Benchmark for monoclinic ScOF

Volume. Calculations give 11.43 Å³/atom with DFT (r2SCAN), 11.52 Å³/atom with rev-vdW-DF2, 11.3 Å³/atom with r²SCAN0, 11.35 Å³/atom with r²SCAN+D4, 11.3 Å³/atom with DFT-PBEsol, 11.37 Å³/atom with r²SCANh, 11.43 Å³/atom with vdW-DF3-opt2, 11.46 Å³/atom with hybrid DFT (HSE06), 11.66 Å³/atom with MS0, 11.55 Å³/atom with PET-OMat-S+D3(BJ) (machine-learned potential), 11.34 Å³/atom with r²SCAN+rVV10, 11.45 Å³/atom with PBE0, 11.32 Å³/atom with PET-OMAD-S (machine-learned potential) and 11.43 Å³/atom with r²SCAN+SOC. Measurements give 11.46 Å³/atom (diffraction).